Computed values

formula, symmetry, case, experimental value, functional, result
Zr5V, "C2/m, no. 12", -, -, r2SCAN, ρ_calc 6.530 g/cm3; avg. NN distance r_NN 2.870 Å; length of lattice vector a 11.02 Å; b-axis length 3.439 Å; c-axis lattice parameter 7.223 Å; lattice parameter β (conventional cell) 109.6 °
Sr2ZnAsBi, "P2_1/m, no. 11", -, -, r2SCAN, ρ_calc 5.415 g/cm3; avg. NN distance r_NN 2.703 Å; length of lattice vector a 7.740 Å; b-axis length 4.543 Å; c-axis lattice parameter 9.555 Å; lattice parameter β (conventional cell) 106.8 °
β-WB, Cmcm, -, "density = 16 g/cm³ (β), a = 3.135, b = 8.454, c = 3.066 Å (on the paper's own axes)", r2SCAN, ρ_calc 15.58 g/cm3; avg. NN distance r_NN 2.095 Å; length of lattice vector a 3.164 Å; b-axis length 8.462 Å; c-axis lattice parameter 3.100 Å; average of the 7 shortest interatomic distances from the W site 2.356 Å
NaScS2, "R3m, no. 160", -, -, r2SCAN, ρ_calc 2.685 g/cm3; avg. NN distance r_NN 2.662 Å; length of lattice vector a 3.738 Å; c-axis lattice parameter 20.25 Å; average of the 6 shortest interatomic distances from the Sc site 2.597 Å
BaAu3, "R-3m, no. 166", -, -, r2SCAN, ρ_calc 11.51 g/cm3; avg. NN distance r_NN 2.934 Å; length of lattice vector a 4.740 Å; c-axis lattice parameter 16.20 Å; mean first-shell distance at the Au site 2.917 Å
Cu3In2RhO6, "C2/m, no. 12", -, -, PBEsol, ρ_calc 6.613 g/cm3; avg. NN distance r_NN 1.902 Å; length of lattice vector a 5.605 Å; b-axis length 9.729 Å; c-axis lattice parameter 6.016 Å; lattice parameter β (conventional cell) 108.6 °
CdHg2ZnTe3S, Pm, -, -, r2SCAN, ρ_calc 6.630 g/cm3; avg. NN distance r_NN 2.620 Å; length of lattice vector a 7.642 Å; b-axis length 4.465 Å; c-axis lattice parameter 7.717 Å; lattice parameter β (conventional cell) 109.0 °
Ti3Au, "P4/mmm, no. 123", -, -, r2SCAN, ρ_calc 8.305 g/cm3; avg. NN distance r_NN 2.857 Å; length of lattice vector a 2.957 Å; c-axis lattice parameter 7.789 Å; average of the 14 shortest interatomic distances from the Ti site 3.034 Å
Hg2PdCu3, P-3m1, -, -, r2SCAN, ρ_calc 12.87 g/cm3; avg. NN distance r_NN 2.656 Å; length of lattice vector a 4.384 Å; c-axis lattice parameter 5.414 Å; avg. distance from Pd to its 8 NNs 2.708 Å; avg. distance from Hg to its 8 NNs 2.688 Å
ordered In0.25Ga0.75N, "Amm2, no. 38", -, -, r2SCAN, ρ_calc 6.365 g/cm3; avg. NN distance r_NN 1.969 Å; length of lattice vector a 3.264 Å; b-axis length 6.548 Å; c-axis lattice parameter 9.278 Å; average of the 4 shortest interatomic distances from the N site 2.006 Å
NbNi, P4/nmm, -, -, r2SCAN, ρ_calc 8.750 g/cm3; avg. NN distance r_NN 2.578 Å; length of lattice vector a 3.159 Å; c-axis lattice parameter 5.766 Å; average of the 14 shortest interatomic distances from the Nb site 2.880 Å
TaVB4, "P6/mmm, no. 191", "m/n superlattice, m = 2, n = 2", -, r2SCAN, ρ_calc 9.018 g/cm3; avg. NN distance r_NN 1.958 Å; length of lattice vector a 3.043 Å; c-axis lattice parameter 12.64 Å; avg. distance from Ta to its 12 NNs 2.423 Å; avg. distance from V to its 12 NNs 2.303 Å
Cu3AsS4, P-43m, +2% uniaxial strain along [110], "unstrained Cu3AsS4 (enargite, Pmn21): density = 4.37 g/cm³", r2SCAN, ρ_calc 4.464 g/cm3; avg. NN distance r_NN 2.276 Å; minimum first-shell coordination distance d_min of As 2.295 Å; longest As bond length in the first coordination shell 2.316 Å; mean strain normal to the load axis -0.629 %
PdNiO2, R-3m, -, -, r2SCAN, ρ_calc 7.746 g/cm3; avg. NN distance r_NN 1.942 Å; length of lattice vector a 2.857 Å; c-axis lattice parameter 17.93 Å; average of the 6 shortest interatomic distances from the Ni site 1.921 Å
Hf3P4, "R-3m, no. 166", -, -, PBEsol, ρ_calc 9.091 g/cm3; avg. NN distance r_NN 2.561 Å; length of lattice vector a 3.723 Å; c-axis lattice parameter 30.10 Å; mean first-shell distance at the Hf site 2.613 Å
TiMoGe2, "Imm2, no. 44", -, -, r2SCAN, ρ_calc 7.835 g/cm3; avg. NN distance r_NN 2.701 Å; length of lattice vector a 3.470 Å; b-axis length 4.139 Å; c-axis lattice parameter 8.531 Å; average of the 12 shortest interatomic distances from the Ge site 2.808 Å
Au3SbSe4, "I-42m, no. 121", -, -, r2SCAN, ρ_calc 7.912 g/cm3; avg. NN distance r_NN 2.589 Å; length of lattice vector a 6.011 Å; c-axis lattice parameter 11.95 Å; avg. distance from Au to its 4 NNs 2.583 Å
Na2ThBrCl5, "Cm, no. 8", -, -, r2SCAN+D3(BJ), ρ_calc 3.373 g/cm3; avg. NN distance r_NN 2.730 Å; length of lattice vector a 7.129 Å; b-axis length 12.30 Å; c-axis lattice parameter 6.009 Å; lattice parameter β (conventional cell) 90.96 °
Ca2PtGaO6, "R-3, no. 148", -, -, r2SCAN, ρ_calc 6.493 g/cm3; avg. NN distance r_NN 2.029 Å; length of lattice vector a 5.488 Å; c-axis lattice parameter 12.97 Å; avg. distance from Ca to its 6 NNs 2.494 Å
KSbTe2, "R-3m, no. 166", -, -, r2SCAN, ρ_calc 4.816 g/cm3; avg. NN distance r_NN 3.212 Å; length of lattice vector a 4.478 Å; c-axis lattice parameter 24.78 Å; average of the 6 shortest interatomic distances from the K site 3.537 Å
CaYPdAg, "F-43m, no. 216", -, -, r2SCAN, ρ_calc 6.304 g/cm3; avg. NN distance r_NN 3.085 Å; length of lattice vector a 7.125 Å; average of the 8 shortest interatomic distances from the Pd site 3.085 Å
B7P3As2Sb2, R3m, -, -, r2SCAN, ρ_calc 4.748 g/cm3; avg. NN distance r_NN 2.036 Å; length of lattice vector a 3.410 Å; c-axis lattice parameter 58.54 Å; average of the 4 shortest interatomic distances from the B site 2.091 Å
NaCd2ScSe3S, "Cm, no. 8", -, -, r2SCAN, ρ_calc 4.085 g/cm3; avg. NN distance r_NN 2.554 Å; length of lattice vector a 8.833 Å; b-axis length 8.739 Å; c-axis lattice parameter 7.334 Å; lattice parameter β (conventional cell) 126.2 °
In2Al4P3As3, "P3m1, no. 156", -, -, r2SCAN, ρ_calc 3.875 g/cm3; avg. NN distance r_NN 2.428 Å; length of lattice vector a 4.035 Å; c-axis lattice parameter 19.92 Å; average of the 4 shortest interatomic distances from the In site 2.545 Å